## Ni3PdPt (Imm2)
EAM (force field) results
bulk modulus: 188 GPa

## YLaNa2S4 (P2/m)
DFT (LDA) results
calculated band gap: 2.25 eV

## GaHg2CuS4 (C2)
DFT-r2SCAN results
lattice constant a: 8.011 Å
lattice constant b: 10.98 Å
lattice constant c: 5.665 Å
density: 6.246 g/cm³
mean distance to the nearest neighbour: 2.363 Å

## Y6As5S (C2/m), +1% isotropic strain within the (001) plane
DFT-r2SCAN results
lattice constant a: 7.147 Å
lattice constant b: 12.38 Å
lattice constant c: 7.039 Å
density: 5.328 g/cm³
mean distance to the nearest neighbour: 2.897 Å
shortest distance from Y to its first shell of neighbours: 2.890 Å

## Pb2ZrTiO6 (P4mm)
HSEsol results
calculated band gap: 2.90 eV

## NbZr4N4 (I4/m)
r2SCAN+rVV10 results
density of states within about 0.2 eV of the Fermi level: 0.313 states/eV per atom

## Mo5TaTi2 (P42/mmc)
OFR2 results
remark: doubtful: it includes the strain energy of another functional's geometry
formation energy: -0.10 eV per atom

## Sc4ZrNi5 (P4/mmm)
MACE-MPA-0 (machine-learned potential) results
shear modulus (Hill average): 42.61 GPa
Young's modulus (Hill average): 113.0 GPa
elastic constant C11: 170.8 GPa
elastic constant C12: 71.86 GPa
elastic constant C13: 77.32 GPa
elastic constant C33: 179.3 GPa

## InPdPtPr (P63mc)
PET-OMat-S (machine-learned potential) results
volume: 21.9 Å³ per atom

## Pt2Ge2TeSe (P21), [010] axis strained uniaxially by +1%
DFT-HSE06 results
calculated band gap: 0.52 eV

## TiPt3Cu2 (Cmmm)
DFT-HSE06 results
density of states within about 0.2 eV of the Fermi level: 0.279 states/eV per atom
shear modulus (Hill average): 88.42 GPa
Young's modulus (Hill average): 232.9 GPa
Poisson's ratio (Hill average): 0.317
longitudinal speed of sound in a polycrystal: 4.685 km/s
transverse speed of sound in a polycrystal: 2.425 km/s

## lead sulfide (I4/mmm)
r2SCAN+rVV10 results
shear modulus (Hill average): 32.81 GPa
Young's modulus (Hill average): 83.34 GPa
Poisson's ratio (Hill average): 0.270
experiment: PbS (Fm-3m): shear modulus = 31.9 GPa (295 K, Voigt-Reuss-Hill average of measured elastic constants); PbS (cubic, Fm-3m): Young's modulus = 84 GPa (polycrystal, 293 K, isotropic average from single-crystal data); PbS (rock salt, Fm-3m): Poisson's ratio = 0.28 (ultrasonic sound velocity)

## Bi2CdO6 (P-31m)
DFT-PBEsol results
bulk modulus: 102 GPa

## Sc2NiSi4 (Ibam)
DFT-r2SCAN results
density: 3.650 g/cm³
mean distance to the nearest neighbour: 2.416 Å
lattice constant a: 8.244 Å
lattice constant b: 10.89 Å
lattice constant c: 5.289 Å
mean distance from the Si site to its first shell of neighbours: 2.317 Å

## Cu2CaSiTe4 (I-42m)
SCAN+rVV10 results
volume: 28.9 Å³ per atom

## Al4CuCo2Mo (R-3m)
r2SCAN-L results
volume: 12.8 Å³ per atom

## Ru3Ta4 (P6/mmm)
DFT-PBEsol results
density of states within about 0.2 eV of the Fermi level: 1.426 states/eV per atom

## OsUB4 (Cmmm)
DFT-PBEsol results
volume: 9.9 Å³ per atom

## AlLiAuSc (F-43m)
DFT-HSE06 results
calculated smallest direct gap: 1.495 eV
hole mass (harmonic mean over directions): 0.347 m_e
shear modulus (Hill average): 66.03 GPa
Young's modulus (Hill average): 161.8 GPa
elastic constant C11: 151.4 GPa
elastic constant C12: 71.77 GPa

## C8H6N2S6 (P21/c), at 0.5 GPa
PET-OMat-S+D3(BJ) (machine-learned potential) results
remark: without LO-TO splitting
highest zone-center phonon frequency: 3099 cm⁻¹

## Cu4Sc3 (I4/mmm), -1.6% isotropic strain within the (001) plane
DFT-HSE06 results
net magnetic moment: 0.15 μB per atom

## Al2In2ScSb5 (R3m)
PET-OMAD-S (machine-learned potential) results
lowest optical phonon at the zone centre (negative if imaginary): 11.36 cm⁻¹

## Al8Ta2W (C2/m)
PET-MAD-S 1.6 (machine-learned potential) results
volume: 15.4 Å³ per atom

## Ag5Au6 (Immm)
DFT-PBEsol results
density of states within about 0.4 eV of the Fermi level: 0.241 states/eV per atom